{"compound": "AgHg2GaS4", "space_group": "#31", "method": "PBE", "remark": "doubtful: it includes the strain energy of another functional's geometry", "E_f [eV atom⁻¹]": -0.3}
{"compound": "rock salt silver chloride", "system": "-0.75% [110] uniaxial strain", "method": "GFN1-xTB (tight binding)", "atomic volume [Å³ per atom]": 22, "measured": "unstrained AgCl (Fm-3m): volume = 21.33 Å³/atom (diffraction)"}
{"compound": "MgZnO2", "space_group": "#156", "system": "biaxially strained by +1.6% in the (0001) plane", "method": "RPBE", "lowest ω_opt(Γ) (< 0 if imaginary) [cm-1]": 140.6}
{"compound": "TiW", "space_group": "#65", "method": "PBEsol", "maximum first-shell Ti–neighbour separation r_max [Å]": 2.744}
{"compound": "In3GaP2As2", "space_group": "#115", "method": "PET-OMAD-S (machine-learned potential)", "VRH shear modulus G [GPa]": 29.36, "Young's modulus (Voigt–Reuss–Hill average) [GPa]": 76.03, "elastic tensor component C11 [GPa]": 107.8, "elastic tensor component C12 [GPa]": 28.08, "elastic tensor component C13 [GPa]": 49.40, "elastic tensor component C33 [GPa]": 86.53}
{"compound": "InGa3Se2S2", "space_group": "#156", "system": "+3% uniaxial deformation along [1-100], cell otherwise fixed", "method": "PBE+D3(BJ)", "mean distance to the closest neighbouring atom [Å]": 2.466, "minimum first-shell distance around In [Å]": 2.515, "maximum first-shell In–neighbour separation r_max [Å]": 2.629}
{"compound": "rock salt hafnium nitride", "method": "RPBE", "atomic volume [Å³ per atom]": 12, "measured": "volume = 11.53 Å³/atom (diffraction)"}
{"compound": "zirconium disulfide", "space_group": "#137", "method": "GFN1-xTB (tight binding)", "atomic volume [Å³ per atom]": 21}
{"compound": "Ni", "space_group": "Fm-3m", "method": "PBE", "bulk modulus [GPa]": 200, "measured": "bulk modulus = 186 GPa (isothermal)"}
{"compound": "W4GaS8", "space_group": "#216", "method": "GFN1-xTB (tight binding)", "atomic volume [Å³ per atom]": 18}
{"compound": "MgSnO2", "space_group": "#129", "method": "PBE", "orientationally averaged effective hole mass (harmonic average) [mₑ]": 1.033}
{"compound": "Pb2SSe", "space_group": "#123", "system": "biaxially strained by +2.4% in the (110) plane", "method": "PBEsol+SOC", "remark": "doubtful: the gap is so narrow that the bands may be crossed or inverted", "calculated band gap E_g [eV]": 0.1, "measured": "unstrained PbS0.5Se0.5 (alloy, Fm-3m): band gap = 0.33 eV (300 K)"}
{"compound": "NbMoN2", "space_group": "#25", "method": "LDA (VWN)", "calculated band gap E_g [eV]": 0.0}
{"compound": "Sc6InN7", "space_group": "C2/m", "method": "PBEsol", "lowest ω_opt(Γ) (< 0 if imaginary) [cm-1]": 122.6}
{"compound": "HfSnSi2O8", "space_group": "I-4", "method": "LAK", "remark": "doubtful", "orientationally averaged effective hole mass (harmonic average) [mₑ]": 1.681}
{"compound": "ZnO", "space_group": "P4/mmm", "system": "+2.4% biaxial strain in the (001) plane, other dimensions held", "method": "rVV10", "mean distance to the closest neighbouring atom [Å]": 2.071, "minimum first-shell distance around Zn [Å]": 2.071, "maximum first-shell Zn–neighbour separation r_max [Å]": 2.071}
{"compound": "GaSbTe3", "system": "freestanding sheet", "method": "PBE", "E_f [eV atom⁻¹]": -0.1}
{"compound": "Ni2CuIn3", "space_group": "#65", "method": "r2SCAN", "E_f [eV atom⁻¹]": -0.2}
{"compound": "Nb2CN", "space_group": "#123", "method": "PET-OMat-S (machine-learned potential)", "remark": "without LO-TO splitting", "maximum zone-center phonon frequency (no LO-TO splitting) [cm-1]": 506}
{"compound": "NbNiGe2Si2", "space_group": "C2", "method": "PBE", "D(E) averaged from about 0.2 eV below to about 0.2 eV above E_F [states/eV per atom]": 0.605}
{"compound": "C5SiN8", "space_group": "I-4", "method": "PET-OMat-S (machine-learned potential)", "E_f [eV atom⁻¹]": 0.4}
{"compound": "ruthenium tetroxide", "space_group": "#15", "system": "under 2 GPa pressure", "method": "HSE06@PBE", "calculated band gap E_g [eV]": 3.5}
{"compound": "Si5Ge7N16", "space_group": "#1", "method": "r2SCAN", "atomic volume [Å³ per atom]": 12}
{"compound": "Cu4GaAsO8", "space_group": "#119", "method": "HSEsol", "magnetic moment per atom [μB/atom]": 0.3}
{"compound": "Al2SeS", "space_group": "#160", "method": "PET-MAD-S 1.6+D3(BJ) (machine-learned potential)", "atomic volume [Å³ per atom]": 23}
{"compound": "zinc blende SiGe", "method": "SCAN", "VRH shear modulus G [GPa]": 63.20, "Young's modulus (Voigt–Reuss–Hill average) [GPa]": 152.1, "elastic tensor component C11 [GPa]": 148.0, "elastic tensor component C12 [GPa]": 54.06, "elastic tensor component C44 [GPa]": 77.09}
{"compound": "MoAl5", "space_group": "P6322", "system": "-2% uniaxial strain along [0001]", "method": "vdW-DF-C09", "D(E) averaged from about 0.4 eV below to about 0.4 eV above E_F [states/eV per atom]": 0.198}
{"compound": "Mg7La", "space_group": "P4/mmm", "system": "-1% biaxial strain in the (001) plane", "method": "SevenNet-l3i5 (machine-learned potential)", "remark": "without LO-TO splitting", "maximum zone-center phonon frequency (no LO-TO splitting) [cm-1]": 203}
{"compound": "carbon", "space_group": "#227", "system": "biaxially strained by +3.6% in the (001) plane", "method": "PBE", "atomic volume [Å³ per atom]": 6, "measured": "unstrained C (Fd-3m): volume = 5.67 Å³/atom (283 K, diffraction)"}
{"compound": "CaCuSe2", "space_group": "#123", "method": "WC", "remark": "without LO-TO splitting", "maximum zone-center phonon frequency (no LO-TO splitting) [cm-1]": 265}
{"compound": "Zr2GeSiO8", "space_group": "#82", "system": "biaxially strained by -3% in the (001) plane", "method": "CHGNet 0.3.0 (machine-learned potential)", "atomic volume [Å³ per atom]": 10}
{"compound": "InAlSn2O6", "space_group": "#146", "system": "biaxially strained by +0.5% in the (0001) plane", "method": "PBEsol", "a [Å]": 5.468, "c-axis length [Å]": 14.35, "density [g/cm³]": 6.372, "mean distance to the closest neighbouring atom [Å]": 2.012, "minimum first-shell distance around Sn [Å]": 2.068, "maximum first-shell Sn–neighbour separation r_max [Å]": 2.256}